Compound	Symmetry	Case	Functional	Remark	Result	experiment
Fe3Co2Pt	P-3m1	(10-10) surface, 3.5 Å film	r2SCAN	doubtful: the result may have an error that comes from the set-up or the analysis	largest spin moment on one atom 3.276 μB	-
(100) Ga3N2P surface	#44	5.1 Å thick layer	r2SCAN	-	theoretical smallest direct gap 1.805 eV	-
Ni9InSb2	#123	Sn-for-In substitution (Sn(In)), 1 out of 4	r2SCAN	-	density of states within about 0.4 eV of the Fermi level 0.639 states/eV per atom	-
Ga6P3As2Sb	#25	neutral Sb-on-P antisite defect (Sb(P)) (site 2 of 3), 24-atom supercell, referenced to the pure elements	AM05	-	formation energy 0.7 eV	-
YHf2Zr3N6	#2	neutral native N interstitial (N(i)), 36 atoms/cell	PBEsol	-	density of states within about 0.4 eV of the Fermi level 0.264 states/eV per atom	-
AgSnBi	I4mm	-	HSE06	doubtful	mean Fermi velocity 10.36 10⁵ m/s	-
B2 RuAl	Pm-3m	-	HSE06	-	density of states within about 0.4 eV of the Fermi level 0.607 states/eV per atom	-
K2NbRuO6	#225	neutral K vacancy (V(K)), 30 atoms/cell	rMS-RPBEl	-	density of states within about 0.4 eV of the Fermi level 0.458 states/eV per atom	-
MnFe3Ni8	#5	-	PBEsol	-	lattice constant a 4.930 Å; lattice constant b 4.931 Å; lattice constant c 10.95 Å	-
PdNi3	#166	-	LDA+SOC	-	magnetic moment 0.5 μB per atom	Ni0.75Pd0.25 (alloy, Fm-3m): saturation moment per atom 0.59 μB
ordered Zr0.25Ti0.75N	#47	-	LDA	-	density of states within about 0.4 eV of the Fermi level 0.416 states/eV per atom	-
Mg6Ir2Rh	-	(0001)-oriented film, thickness ≈ 8 Å, indices referred to the ordered cell, In substituted for the outermost Mg	HSE06	-	theoretical band gap 0.0 eV	-
Ir3Rh15Al16Ga2	P1	middle pair	r2SCAN	-	shortest distance between the two Ga atoms 4.213 Å	-
CuI3	P-1	-	HSE06	-	density of states within about 0.4 eV of the Fermi level 0.424 states/eV per atom	-
(110) L10 PtHg surface	-	4.2 Å thick layer	r2SCAN+rVV10	-	work function 5.0 eV	-
(10-10) La6In2Al surface	#189	7.3 Å thick layer	mBEEF	-	theoretical band gap 0.0 eV	-